First-principles data

According to HSE12, a Ca3Mg3In2Ga(10-10) slab [P-62m] (20.6 Å thick) (remark: doubtful: it includes the strain energy of another functional's geometry) has a surface energy of 0.9 J/m2. At the HSE06 level, La-site W (WLa) in rhombohedral perovskite LaAlO3 (1-in-8 replacement) (remark: doubtful) shows a calculated widest gap near the Fermi level of 3.218 eV. In experiments on undoped LaAlO3 (R-3c), the band gap is 5.6 eV (single crystal, optical measurement). According to PBEsol, a KLaNb2O6(100) slab [I-42m] (11.3 Å thick) has a density of states within about 0.2 eV of the Fermi level of 0.343 states/eV per atom. At the HSE06 level, Ga-site Pb (PbGa) in ordered In0.25Ga0.5Al0.25As [I-42m] (1-in-10 replacement) (remark: doubtful: it includes the strain energy of another functional's geometry) shows a substitution energy of 1.9 eV. According to HSEsol, a sheet of LuH2Br [R-3m] (2 layers) has a calculated smallest direct gap of 2.604 eV. According to r2SCAN, a (110) film of Co2PtNi2 (about 7 Å thick (on the ordered crystal's own axes), with Mn for the outermost Pt) has a density of states within about 0.2 eV of the Fermi level of 0.808 states/eV per atom, a spin polarisation near the Fermi level of -63.17 % and a largest spin moment on one atom of 4.204 μB. According to MACE-MPA-0 (machine-learned potential), Mn2Fe2PdNi [Amm2] has a volume of 13 Å³/atom. At the r2SCAN+SOC level, a TaPd3(100) slab [P21/m] (9.5 Å thick) shows a work function of 4.8 eV. According to PBEsol, a MnFeSi(10-10) slab [P-62m] (21.8 Å thick) has a net magnetic moment of 1.4 μB/atom. According to r2SCAN, VCu [Pmma] has a density of states within about 0.4 eV of the Fermi level of 0.818 states/eV per atom. At the r2SCAN level, Y4PSe2S [P2/m] shows a density of states within about 0.4 eV of the Fermi level of 0.363 states/eV per atom. At the r2SCAN level, Ta3IrRh2 [P4/mmm] shows a volume of 16 Å³/atom. At the HSE12s level, a CoPd3(110) slab [P4/mmm] (7.6 Å thick) shows a calculated band gap of 0.0 eV. According to HSE03, a MgZr3Rh4(11-20) slab [R-3m] (9.1 Å thick) has a density of states within about 0.2 eV of the Fermi level of 0.482 states/eV per atom. According to EAM (force field), a Ti3MoAl2(10-10) slab [P-3m1] (15.4 Å thick) has a surface energy of 1.3 J/m2. According to PBEsol, Pd4AgHg2 [Immm] has a bulk modulus of 157 GPa.